Simulation summary

formula & symmetry & case & functional & remark & result & measured \\
\hline
fcc Fe & - & - & PBE & not the ground state & density 8.760 g/cm³; mean distance to the nearest neighbour 2.465 Å; lattice constant a 3.485 Å; mean distance from the Fe site to its 12 nearest neighbours 2.465 Å & density 7.65 g/cm³ (γ, fcc, high-temperature phase), a = 3.63 Å (γ, fcc) \\
tetragonal ordered CsGeCl$_{1.5}$Br$_{1.5}$ & P$\bar{4}$m2 & - & PET-OMAD-S (machine-learned potential) & - & volume 30.6 Å³/atom & - \\
sperrylite (As$_{2}$Pt) & - & - & r²SCAN & - & lowest optical phonon at the zone centre (negative if imaginary) 106.5 cm⁻¹ & - \\
tetragonal ordered Ba$_{0.5}$Sr$_{0.5}$HfO$_{3}$ & P4/mmm & - & revPBE & - & mean electron effective mass 0.48 m_e & - \\
trigonal ordered GaTe$_{0.5}$Se$_{0.25}$S$_{0.25}$ & P3m1 & +2.4% biaxial strain in the (0001) plane & PBEsol0 & doubtful: the step to a band edge, which was taken from another method's bands, may not hold here & theoretical band gap 0.76 eV & - \\
hexagonal Fe$_{2}$SbTe & P$\bar{6}$m2 & +1.6% uniaxial strain along [0001] & HSE06 & - & net magnetic moment 1.12 μB/atom & - \\
monoclinic Hf$_{2}$Si$_{10}$W$_{3}$ & C2/m & - & PBEsol & - & volume 14.3 Å³/atom & - \\
orthorhombic LiNbOS & Pmm2 & - & PBE & - & lattice constant a 3.214 Å; lattice constant b 3.716 Å; lattice constant c 5.152 Å; density 3.992 g/cm³; mean distance to the nearest neighbour 2.080 Å; shortest distance from S to its first shell of neighbours 2.392 Å & - \\
spinel Mg$_{2}$O$_{4}$V & - & spins ferromagnetic & PBEsol+U & - & net magnetic moment 0.14 μB/atom & - \\
B2 ZrRu & Pm-3m & at 20 GPa & PBEsol & - & volume 15.5 Å³/atom & ZrRu (Pm-3m) at ambient pressure: volume 17.16 Å³/atom (diffraction) \\
trigonal C$_{3}$Nb$_{2}$W & P$\bar{3}$m1 & - & PBE & - & volume 11.0 Å³/atom & - \\
Fe2CoPd3Ni2 & Pmmm & +3% biaxial strain in the (100) plane, other dimensions held & EAM (force field) & - & energy relative to the unstrained cell 23.01 meV/atom; mean in-plane stress, positive in tension 9.066 GPa & - \\
BC8 Ge & - & - & PET-MAD-S 1.6 (machine-learned potential) & - & shear modulus (Hill average) 41.46 GPa; Young's modulus (Hill average) 101.2 GPa; energy relative to the lonsdaleite structure 149.2 meV/atom; Poisson's ratio (Hill average) 0.220; Vickers hardness (empirical estimate) 6.260 GPa; longitudinal speed of sound in a polycrystal 4.505 km/s & Ge (Fd-3m): shear modulus 54.5 GPa (isotropic aggregate from single-crystal elastic data), Young's modulus 128 GPa, Poisson's ratio 0.278 (close to -s12/s11, cube-axis value), longitudinal speed of sound 5400 m/s, or 5.4 km/s (low frequency); Ge (diamond, Fd-3m): Vickers hardness 780 kgf/mm² \\
monoclinic ordered W$_{0.5}$Mo$_{0.5}$Ge$_{0.5}$Si$_{1.5}$ & Cm & - & revPBE & - & density of states within about 0.2 eV of the Fermi level 0.099 states/eV per atom & - \\
monoclinic HfN$_{4}$NbRuTi & P2/m & - & PET-OMat-S (machine-learned potential) & - & volume 10.6 Å³/atom & - \\
tetragonal Co$_{2}$NiRu$_{3}$ & P4/mmm & on the lattice of Fe3Co2Ni & PW91 & - & net magnetic moment 0.51 μB/atom & - \\
hexagonal CSi & P6$_{3}$/mmc & - & PBE+D3(BJ) & - & density of states within about 0.2 eV of the Fermi level 0.112 states/eV per atom; energy relative to the P63mc structure 713.9 meV/atom & - \\
trigonal C$_{2}$Na$_{2}$Pt & P$\bar{3}$m1 & - & HSE06@PBE & - & theoretical band gap 1.02 eV & - \\
YVO3 & Pm-3m & - & PBE & doubtful: it includes the strain energy of another functional's geometry & formation energy -2.65 eV/atom & - \\
trigonal Al$_{2}$As$_{3}$Ga & P3m1 & -1% biaxial strain in the (11-20) plane & HSE06@PBE & - & theoretical smallest direct gap 1.861 eV & - \\
orthorhombic AlO$_{4}$Ta & Pbcn & - & PBEsol & without LO-TO splitting & highest zone-center phonon frequency 855 cm-1 & - \\
cubic Au$_{4}$Ni & Im$\bar{3}$m & on the lattice of NiHg4 & WC & - & largest spin moment on one atom 0.002 μB & - \\
Se$_{2}$Ta & - & sheet & optB88-vdW & without LO-TO splitting & highest zone-center phonon frequency 251 cm-1 & - \\
Tl2Ga2SeTe3 & Cmcm & - & PBEsol & - & volume 29.2 Å³/atom & - \\